Calculated properties

Within r2SCAN, Ga3Ge4Pt4Ti (space group P-43m) is found to have a ΔE_f of -0.6 eV/atom. Bi3CuO6 (space group P2/m) was studied in LDA (remark: doubtful), where its electron effective mass m* equals 2.10 m_e. Within optB88-vdW, Ba2F6Pb (space group Immm) (biaxially strained by +0.8% in the (010) plane) is found to have a cell volume per atom of 19 Å³ per atom. Within r²SCAN+D3(BJ)+SOC, HfS4Se (space group P-1) is found to have a cell volume per atom of 22 Å³ per atom. Within vdW-DF-C09, Hf2S3Se3V (space group P3m1) is found to have a net magnetization of 0.1 μB per atom. HgZn4Se2Te3 (space group R3m) was studied in r2SCAN (remark: without LO-TO splitting), where its highest optical phonon frequency at Γ equals 228 cm⁻¹. Within LDA, N4VW3 (space group Amm2) (remark: doubtful: it includes the strain energy of another functional's geometry) is found to have a ΔE_f of -0.8 eV/atom. Within PET-OMat-S (machine-learned potential), CuPd2Ti (space group I4/mmm) is found to have a lowest zone-center optical phonon frequency (negative if imaginary) of 121.5 cm⁻¹. Within TASK, AlGa2NP2 (space group Cm) is found to have an electron effective mass m* of 0.20 m_e. Bi2Ga2InP (space group I-4m2) was studied in PBEsol, where its ΔE_f equals 0.0 eV/atom. Within rVV10, Mo3S2Se6V (space group P3m1) is found to have a cell volume per atom of 21 Å³ per atom. Au2Pt3 (space group P-3m1) was studied in HISS (remark: without LO-TO splitting), where its highest optical phonon frequency at Γ equals 156 cm⁻¹. CuHfRhSn (space group F-43m) was studied in r2SCAN, where its lowest zone-center optical phonon frequency (negative if imaginary) equals 102.1 cm⁻¹. Within B3LYP+SOC, AgC2Cs (space group P4/mmm) is found to have a C44 of 1.46 GPa and a Poisson's ratio from the Hill-averaged bulk and shear moduli of 0.294. Within r²SCAN+SOC, Lu3TeS2 (space group P-3m1) is found to have a ΔE_f of -1.8 eV/atom. Within PBEsol, Cd4S2SeTe (space group I-4m2) (at 1.5 GPa) is found to have an electronic density of states near the Fermi level (within about 0.2 eV) of 0.253 states/eV per atom. SrSi2 (space group P63mc) was studied in WC, where its electronic density of states near the Fermi level (within about 0.2 eV) equals 0.150 states/eV per atom. Within OFR2, ordered Hf0.5Ti0.5B2 (space group P6/mmm) (1/1 superlattice) is found to have a calculated energy band gap of 0.0 eV. CNbW (space group P3m1) was studied in BEEF-vdW, where its ΔE_f equals -0.3 eV/atom. Within PBEsol, Nb2Sb3Ta (space group Imm2) is found to have a calculated energy band gap of 0.0 eV. Within LDA, Hf4O (space group Pm-3m) is found to have a cell volume per atom of 17 Å³ per atom. Within r²SCAN+D3(BJ), As2Se3 (arsenic(III) selenide) (space group C2/m) is found to have a lowest zone-center optical phonon frequency (negative if imaginary) of 45.60 cm⁻¹. Within PBEsol, Hf5In (space group P4/mmm) is found to have a lowest zone-center optical phonon frequency (negative if imaginary) of 70.82 cm⁻¹. BaPtSb (space group P-6m2) was studied in r2SCAN, where its cell volume per atom equals 30 Å³ per atom. Within PBEsol, Ba2Cl6RbTl (space group R3) is found to have a harmonic average of the effective mass of holes over crystal directions of 6.828 m_e, a G_H of 5.01 GPa, a Young's modulus (Voigt–Reuss–Hill average) of 13.74 GPa, a C11 of 29.51 GPa and a C12 of 19.67 GPa. Within r²SCAN+D3(BJ), ordered AlP0.8Sb0.2 (space group Imm2) (lattice parameters set to Ga5P4Sb values) is found to have a calculated energy band gap of 0.8 eV. Within r2SCAN, ordered Ge0.25Si0.75 (space group P-4m2) (at a pressure of 1 GPa) is found to have a ΔV/V of -1.085 %. InSe2Y (space group R-3m) was studied in r2SCAN, where its lowest zone-center optical phonon frequency (negative if imaginary) equals 43.21 cm⁻¹. Within r2SCAN, AsGeMgP (space group I212121) is found to have a calculated smallest valence-to-conduction band gap at the same k-point of 1.646 eV. H6Li2O6Pt (space group P-3) (biaxially strained by -2.25% in the (0001) plane) was studied in HSE06+D3, where its cell length a equals 5.191 Å, its unit cell dimension c equals 4.520 Å, its ρ equals 4.895 g/cm3, its average nearest-neighbor distance equals 1.177 Å, its shortest H nearest-neighbour distance equals 0.972 Å and its largest H–ligand distance in the first coordination shell equals 0.972 Å. Experimentally, unstrained H6Li2O6Pt (P-3) has a = 5.341 Å. Within HSEsol, Cu3Au-type NiPt3 is found to have a net magnetization of 0.6 μB per atom. BrCs2I3Sn (space group I4mm) was studied in LDA, where its cell volume per atom equals 47 Å³ per atom.